First-principles data

[PET-OMat-S (machine-learned potential)] Hg2 S3 Sn2 Te1 (Pmmm, #47): lowest zone-center optical phonon frequency (negative if imaginary) = -103.1 cm⁻¹
[r2SCAN+rVV10] Hf4CN3 (Pm-3m), +1% biaxial strain in the (001) plane: D(E) averaged from about 0.2 eV below to about 0.2 eV above EF = 0.262 states/eV per atom
[optB86b-vdW] β-HGaO2 (Pmn21, #31): computed energy band gap = 3.4 eV; vs measured: HGaO2 (α, Pnma): optical gap = 5.27 eV (direct allowed transition, sol-gel dip-coated film on quartz, UV-VIS absorption)
[GGA-PBEsol] Bi1 Fe2 La1 O6 (P4/mmm, #123): average volume per atom = 11 Å^3/atom
[GGA-PBE] Li1 O1 S1 Sb1 (R3m, #160): computed smallest valence-to-conduction band gap at the same k-point = 2.030 eV
[GGA-PBE] C5 Mo6 (C2/m, #12), -0.8% biaxial strain parallel to (001): D(E) averaged from about 0.4 eV below to about 0.4 eV above EF = 0.600 states/eV per atom, energy difference ΔE with respect to the unstrained lattice = 1.565 meV per atom, ⟨σ∥⟩ (tension positive) = -2.663 GPa
[HSEsol] SiSn (Imm2), +1.2% biaxial strain in the (001) plane: computed energy band gap = 0.2 eV
[PET-MAD-S 1.6 (machine-learned potential)] Mg2 N2 Zn1 (I4/mmm, #139): average volume per atom = 12 Å^3/atom
[PBE+U] Ba1 Co2 O7 Tb2 (C2/m, #12): ΔEf = -2.7 eV per atom
[SevenNet-0 (machine-learned potential)] Al3 In1 O6 (Cm, #8) (remark: without LO-TO splitting): highest phonon wavenumber at q = 0 (without LO–TO splitting) = 775 cm⁻¹
[revPBE] O5 Ta2 (Cmmm, #65) (remark: doubtful: it includes the strain energy of another functional's geometry): E − E(Pmmn) = 0.71 meV per atom
[MACE-MPA-0 (machine-learned potential)] 15R-ZnS (R3m), started as R3m (form 2): average volume per atom = 20 Å^3/atom; vs measured: volume = 19.85 Å³/atom (15-layer polytype, diffraction)